## Rh2O3(II)-type gallium oxide
vdW-DF-cx results
computed smallest direct gap: 2.721 eV
experimental value: Ga2O3 (β, C2/m): smallest direct gap 4.9 eV (ARPES)

## Ga2AlAs3 [Cc]
HISS+SOC results
computed smallest direct gap: 1.913 eV
harmonic mean of the directional hole effective masses: 0.227 m₀

## rhombohedral cadmium sulfide (CdS) [R3m], (11-20) facet, 8.2 Å thick film
hybrid DFT (HSE06) results
computed smallest direct gap: 2.762 eV
experimental value: bulk CdS (wurtzite, P63mc): band gap 2.42 eV (at Γ)

## monoclinic In₂ZrF₆(0 1 0) surface [C2/m], 15.5 Å thick film
hybrid DFT (HSE06) results
computed smallest direct gap: 4.244 eV

## monoclinic MgCd₂O₃(0 1 0) surface [Cc], 5.2 Å thick film
hybrid DFT (HSE06) results
computed smallest direct gap: 2.715 eV

## rhombohedral Ge₂AlTaO₆ [R3], nanosheet, N = 2 layers
hybrid DFT (HSE06) results
computed smallest direct gap: 3.850 eV

## Ba2SbSnP [P21/m], (100) surface, 14.7 Å film
hybrid DFT (HSE06) results
computed smallest direct gap: 0.793 eV

## monoclinic Ba₂ThCu₂S₅(0 1 0) surface [C2/m], 4.1 Å thick film
hybrid DFT (HSE06) results
computed smallest direct gap: 2.804 eV

## Ge2ZrF8 [C2/m]
hybrid DFT (HSE06) results
computed smallest direct gap: 5.777 eV

## cubic TaPtAl [F-43m]
DFT (r2SCAN) results
computed smallest direct gap: 0.825 eV

## monoclinic thallium hexafluoroantimonate (TlSbF₆) [C2/m], (1 0 0) facet, 11.4 Å thick film
hybrid DFT (HSE06) results
computed smallest direct gap: 5.442 eV

## In3Al2P4As [Imm2]
DFT (PBEsol) results
computed smallest direct gap: 1.119 eV

## monoclinic K₂SrCd₂O₄(0 1 0) surface [C2/m], 3.7 Å thick film
HISS results
computed smallest direct gap: 3.178 eV

## tetragonal Sr₂SbBr [I4₁/amd]
HSE12 results
computed smallest direct gap: 1.880 eV
harmonic mean of the directional hole effective masses: 0.477 m₀

## orthorhombic ordered PbSe₀.₇₅Te₀.₂₅ [Imm2]
HISS+SOC results
remark: doubtful: the gap is so narrow that the bands may be crossed or inverted
computed smallest direct gap: 0.137 eV

## CoPS [Pca21]
HSE12s results
computed smallest direct gap: 2.734 eV

## monoclinic CoTiRhSe₄(0 1 0) surface [Cm], 7.0 Å thick film
DFT (PBEsol) results
remark: doubtful: the gap is so narrow that the bands may be crossed or inverted
computed smallest direct gap: 0.113 eV

## stannite Ag₂CdGeSe₄(1 0 0) surface, 5.9 Å thick film
HISS+SOC results
computed smallest direct gap: 2.289 eV

## tetragonal CsKPdH₂(1 1 0) surface [I4mm], 12.0 Å thick film
hybrid DFT (HSE06) results
computed smallest direct gap: 2.101 eV

## Ca2MgO3 [Immm]
rMS-RPBEl results
computed smallest direct gap: 4.753 eV

## trigonal CaSn₂Te₃(10-10) surface [P-3m1], 3.9 Å thick film
TASK results
computed smallest direct gap: 1.130 eV

## orthorhombic ordered W₀.₅Mo₀.₅S₀.₅Se₁.₅ [Pmc2₁], nanosheet, 1L nanosheet
DFT (r2SCAN) results
computed smallest direct gap: 1.786 eV

## MgCd₃Zn₂S₆, (10-10)-cut slab, approximately 12 Å in thickness, {11-20}-oriented in the parent hexagonal frame, oxygen in place of the outermost sulfur
HSEsol results
computed smallest direct gap: 2.932 eV

## γ-palladium(II) chloride, nanosheet, 1L nanosheet
hybrid DFT (HSE06) results
computed smallest direct gap: 2.721 eV
harmonic mean of the directional hole effective masses: 1.269 m₀

## gamma-tellurium dioxide(1 0 0) surface [P2₁2₁2₁], 8.6 Å thick film
hybrid DFT (HSE06) results
computed smallest direct gap: 3.788 eV
experimental value: bulk TeO2 (alpha-TeO2 (paratellurite), P41212): smallest direct gap 3.79 eV (powder, diffuse reflectance spectroscopy)

## monoclinic fergusonite lutetium niobate
sX-LDA results
computed smallest direct gap: 5.253 eV

## trigonal ordered W₀.₅Mo₀.₅AlN₂(11-20) surface [P3m1], 4.5 Å thick film
DFT (PBEsol) results
remark: doubtful: the gap is so narrow that the bands may be crossed or inverted
computed smallest direct gap: 0.065 eV

## monoclinic MgCu₂SiSe₃Te(0 1 0) surface [Cm], 12.2 Å thick film
hybrid DFT (HSE06) results
computed smallest direct gap: 2.495 eV

## tetragonal KLiZnTe₂(1 0 0) surface [I-4m2], 17.3 Å thick film
HSEsol results
computed smallest direct gap: 2.041 eV

## In2SnTeO8 [Cmmm], (010) surface, 3.5 Å film
hybrid DFT (HSE06) results
computed smallest direct gap: 2.444 eV

## trigonal Cs₃F₂Cl [P-3m1]
DFT (PBEsol) results
computed smallest direct gap: 4.989 eV

## ordered Rb₀.₂K₀.₈F, (110)-cut slab, ~11 Å thick ({321} of the parent cubic lattice)
hybrid DFT (HSE06) results
computed smallest direct gap: 5.935 eV